DFT results

Li2SbNbO6 in P4/m, #83 was studied in DFT (PBE) (remark: doubtful), where its directionally averaged hole effective mass (harmonic mean) equals 1.631 m_0.
Within r2SCAN meta-GGA, zinc-blende Si0.5Sn0.5 is found to have a modulus of rigidity (Hill average) of 42.23 GPa, an E_Hill of 103.7 GPa, an E − E(P3m1) of -0.64 meV/atom, a Poisson's ratio from the Hill-averaged bulk and shear moduli of 0.228 and a HV (empirical estimate) of 6.377 GPa.
Within DFT-LDA, tetragonal VLaO4 (+3% biaxial (100) strain at constant perpendicular cell length) is found to have a calculated VBM–CBM gap of 2.85 eV. Measurements on VLaO4 (P21/c) find an optical gap of 3.4 eV (roughly, from a Tauc plot that assumes an indirect gap, at room temperature, by diffuse reflectance, on a polycrystal).
ordered In0.5Al0.5N in P3m1, #156 ((0001) biaxial strain, ε = -0.75%) was studied in DFT-LDA (remark: without LO-TO splitting), where its ω_max(Γ) equals 730 cm⁻¹.
Within DFT-LDA, AsGa2AlN4 in P-4m2 (remark: without LO-TO splitting) is found to have an ω_max(Γ) of 688 cm⁻¹.
Cu5Mo in R-3c, #167 ((0001) biaxial strain, ε = +3%) was studied in EAM (force field), where its volume per atom equals 13.3 A^3/atom.
Within HSE06 hybrid DFT, H2CdO2 in P-3m1, #164 is found to have a calculated VBM–CBM gap of 3.32 eV. Measurements on H2CdO2 (P-3m1) find a band gap of 4.45 eV (nanostructure, 40 nm, optical absorption).
Within r2SCAN meta-GGA, Pd3Li2SSe8 in R-3m, #166 (remark: doubtful: it includes the strain energy of another functional's geometry) is found to have a ΔEf of -0.35 eV/atom.
ordered NiGe0.5Si0.5 in Pmn21, #31 (uniaxially strained by +3% along [100]) was studied in DFT-LDA, where its calculated VBM–CBM gap equals 0.00 eV.
AlFeLa2O6 in P4/mmm, #123 was studied in PET-OMat-S (machine-learned potential) (remark: without LO-TO splitting), where its ω_max(Γ) equals 679 cm⁻¹.
Within GW (G0W0@PBE), cubic perovskite TiPbO3 (pressure: 4 GPa) is found to have a calculated minimum direct energy gap of 3.073 eV.
ZnSc2O4 in R3m, #160 was studied in DFT-LDA, where its conduction-band effective mass equals 0.79 m_0.
Within PBE+D3(BJ), ordered W0.5Mo0.5S1.5Se0.5 in P3m1, #156 (uniaxially strained by -3% along [0001]) (remark: without LO-TO splitting) is found to have an ω_max(Γ) of 464 cm⁻¹.
Ga4NAs3 in P3m1, #156 was studied in PET-OMat-S (machine-learned potential), where its volume per atom equals 20.7 A^3/atom.
η2-CuAl in C2/m, #12 (uniaxially strained by +1.2% along [001]) was studied in DFT-LDA, where its density of states within about 0.2 eV of the Fermi energy equals 0.200 states/eV per atom, its strain-induced change in total energy equals 0.957 meV/atom and its uniaxial stress (tension positive) equals 2.016 GPa.
A freestanding sheet of WS2 was studied in DFT (PBE), where its average in-plane Young's modulus of the sheet equals 138.1 N/m.
Within DFT (PBEsol), In4Te5O in Cm, #8 is found to have a calculated minimum direct energy gap of 0.520 eV.
Al3B3N5P in P3m1, #156 was studied in HSE06 hybrid DFT, where its calculated minimum direct energy gap equals 1.948 eV.
Within r2SCAN meta-GGA, ordered OsIn0.5Ga0.5Zn2 in R-3m, #166 is found to have a density of states within about 0.2 eV of the Fermi energy of 0.470 states/eV per atom.
GaInZn3O6 in R3m, #160 (pressure: 10 GPa) was studied in DFT (PBE), where its cell parameter a equals 3.266 Å, its lattice parameter c equals 41.12 Å, its density equals 6.253 g cm⁻³, its mean nearest-neighbor separation equals 1.959 Å, its smallest first-neighbour distance of gallium equals 1.886 Å and its maximum first-shell bond length around gallium equals 1.972 Å.
Within PET-OMat-S+D3(BJ) (machine-learned potential), Al5AgS8 in F-43m, #216 (pressure: 9 GPa) is found to have a volume per atom of 16.7 A^3/atom.
Within DFT (PBE), NbKS3 in R3m, #160 is found to have a calculated minimum direct energy gap of 1.382 eV.
Within r2SCAN meta-GGA, Cd2Zn4S3Te3 in Cm (+3% biaxial strain in the (001) plane) is found to have a maximum first-shell bond length around tellurium of 2.841 Å and a strain component in the direction normal to (001) of -3.196 %.
NbRuO4 in Cmmm, #65 ((100) biaxial strain, ε = +2.4%) was studied in LAK, where its density of states within about 0.2 eV of the Fermi energy equals 0.303 states/eV per atom, its near-EF spin polarization equals -70.76 % and its largest atomic spin magnetic moment equals 0.809 μ_B.
Within HSE06@PBE, SnAlSrH in P3m1, #156 is found to have a calculated VBM–CBM gap of 1.06 eV.
Within DFT (PBEsol), AlGa2As3 in P3m1, #156 (at the lattice parameters of Ga2AlP3) is found to have a lowest zone-center optical phonon frequency (negative if imaginary) of 41.92 cm⁻¹, an average high-frequency dielectric constant of 10.95 and a long-wavelength index of refraction (isotropic average) of 3.308.
Within rev-vdW-DF2, TiBiO3 in P4mm, #99 is found to have a volume per atom of 12.9 A^3/atom.
VZrP in Pnma, #62 was studied in r2SCAN meta-GGA, where its density of states within about 0.4 eV of the Fermi energy equals 0.461 states/eV per atom.
Within DFT (PBEsol), Sr2RuSnO6 in I4/m is found to have a volume per atom of 12.7 A^3/atom.
Within DFT-LDA, fluorite-type CoSi2 ((001) biaxial strain, ε = -1%) (remark: without LO-TO splitting) is found to have an ω_max(Γ) of 358 cm⁻¹.
Within HSE06@PBE, Ba2YTaO6 in Fm-3m is found to have a calculated VBM–CBM gap of 5.24 eV. Measurements on it find a band gap of 4.6 eV (powder, diffuse reflectance).
TiVHf2O8 in C222, #21 was studied in MACE-MPA-0 (machine-learned potential) (remark: without LO-TO splitting), where its ω_max(Γ) equals 778 cm⁻¹.